1. Mg3CdCu4O8 (Amm2): DFT-r2SCAN (remark: doubtful: it includes the strain energy of another functional's geometry) energy of formation -1.51 eV per atom
2. RuPdAl₂ (#123): SevenNet-0 (machine-learned potential) elastic constant C44 58.99 GPa, Poisson's ratio (Hill average) 0.370, longitudinal speed of sound in a polycrystal 5.553 km/s, transverse speed of sound in a polycrystal 2.524 km/s, elastic Debye temperature 351.7 K
3. cubic LaAlO₃ (#221), -1.5% biaxial strain in the (110) plane: SCAN volume 10.6 Å³ per atom [measured: unstrained LaAlO3 (Pm-3m): volume = 11.08 Å³/atom (diffraction)]
4. Sc₃GaO₆ (#146): optB88-vdW calculated band gap 4.42 eV
5. anti-Ruddlesden-Popper Ca₄P₂O, +2.25% biaxial strain in the (110) plane, other dimensions held: GLLB-SC calculated smallest direct gap 3.160 eV
6. Si₅C₄Ge (#160): PET-OMat-S (machine-learned potential) volume 12.7 Å³ per atom
7. Si₈C₇Ge (#6), +1.5% uniaxial strain along [001]: PET-OMat-S (machine-learned potential) volume 11.6 Å³ per atom
8. Cr3SnO8 (C2/m), at 3 GPa: DFT-PBEsol volume 9.9 Å³ per atom
9. Sn3Si5 (R3m): PET-OMat-S (machine-learned potential) lowest optical phonon at the zone centre (negative if imaginary) 46.50 cm⁻¹
10. HfZrSi₂O₈ (#10), on the lattice of HfZrTi2O8: DFT-PBE mean distance to the nearest neighbour 1.981 Å, mean distance from the Si site to its 8 nearest neighbours 2.103 Å
11. BaSrZr2O6 (Amm2), +2.4% biaxial strain in the (001) plane: HSE06@PBE calculated smallest direct gap 5.173 eV
12. ZrGe2S2O4 (P1): DFT-r2SCAN density 3.844 g/cm³, mean distance to the nearest neighbour 1.869 Å, lattice constant a 4.904 Å, lattice constant b 5.738 Å, lattice constant c 5.882 Å
13. NaCrTe2 (R-3m): DFT-PBE density 5.149 g/cm³, mean distance to the nearest neighbour 2.890 Å, lattice constant a 4.077 Å, lattice constant c 22.19 Å, mean distance from the Te site to its 3 nearest neighbours 2.771 Å
14. YSc₃In₂N₆ (#8), -2.25% uniaxial strain along [100]: DFT-PBE energy relative to the unstrained cell 4.557 meV/atom, uniaxial stress, positive in tension -5.151 GPa
15. B1 ZnS: DFT-PBEsol density of states within about 0.2 eV of the Fermi level 0.249 states/eV per atom, mean Fermi velocity 3.600 10⁵ m/s, energy relative to the P63mc (form 1) structure 270.7 meV/atom
16. LiCa₄GaAs₄ (#8): PET-OMat-S (machine-learned potential) shear modulus (Hill average) 25.09 GPa, Young's modulus (Hill average) 62.58 GPa
17. hcp Cd (P63/mmc), at 2 GPa: DFT-PBEsol lattice constant a 2.942 Å, lattice constant c 5.427 Å, density 9.178 g/cm³, mean distance to the nearest neighbour 2.942 Å, shortest distance from Cd to its first shell of neighbours 2.942 Å, longest distance from Cd to its first shell of neighbours 3.201 Å [measured: Cd (hexagonal, P63/mmc) at ambient pressure: a = 2.979, c = 5.619 Å, density = 8.65 g/cm³ (298 K)]
18. Hg2SSe (R3m): PBE+D3(BJ) volume 27.8 Å³ per atom
19. Al₂PAs (#160), +4.5% biaxial strain in the (0001) plane: RPBE volume 24.3 Å³ per atom
20. 3R-AgAlO₂: DFT (LDA) calculated band gap 1.52 eV [measured: optical gap = 3.6 eV (powder, diffuse reflectance)]
21. TaSi₇C₈ (#160), +2.4% uniaxial strain along [0001], other dimensions held: PET-MAD-S 1.6 (machine-learned potential) energy relative to the unstrained cell 9.094 meV/atom, uniaxial stress, positive in tension 11.07 GPa
22. Al₄P₃As (#115): DFT-PBE lowest optical phonon at the zone centre (negative if imaginary) 96.28 cm⁻¹, mean electronic relative permittivity 8.485, long-wavelength refractive index (mean over directions) 2.913
23. Hf₃SiGe₂O₁₂ (#3): DFT-PBE mean electron mass 0.64 electron masses
24. Cu₂Sc₃GaO₈ (#166), +1.5% biaxial strain in the (11-20) plane: DFT-PBE net moment 0.14 μB per atom
25. Mg₂AuCd (#225): SCAN volume 18.0 Å³ per atom
26. Zr₂SSeTe₂ (#156): PBE+D3(BJ) (remark: doubtful) lattice constant c 12.98 Å
27. Ga₅As₄Sb (#160), -2% biaxial strain in the (10-10) plane: DFT-PBE volume 24.3 Å³ per atom
28. ZnNi₂O₄ (#227), +2% biaxial strain in the (111) plane, other dimensions held: DFT-PBEsol mean distance to the nearest neighbour 1.958 Å, shortest distance from Zn to its first shell of neighbours 1.981 Å, longest distance from Zn to its first shell of neighbours 1.997 Å
29. SbB₇N₈ (#25), on the lattice of AlB7N8: PBE+D3(BJ) mean distance to the nearest neighbour 1.471 Å, mean distance from the Sb site to its 3 nearest neighbours 1.770 Å
30. HS (F-43m): r²SCAN+rVV10 density 2.610 g/cm³, mean distance to the nearest neighbour 1.897 Å, lattice constant a 4.382 Å, shortest distance from H to another atom 1.897 Å
31. ScInN2 (R-3m), +1% biaxial strain in the (0001) plane: DFT-PBEsol (remark: without LO-TO splitting) top optical phonon 568 cm⁻¹
32. ScAl3O6 (R3): DFT-r2SCAN lowest optical phonon at the zone centre (negative if imaginary) 246.2 cm⁻¹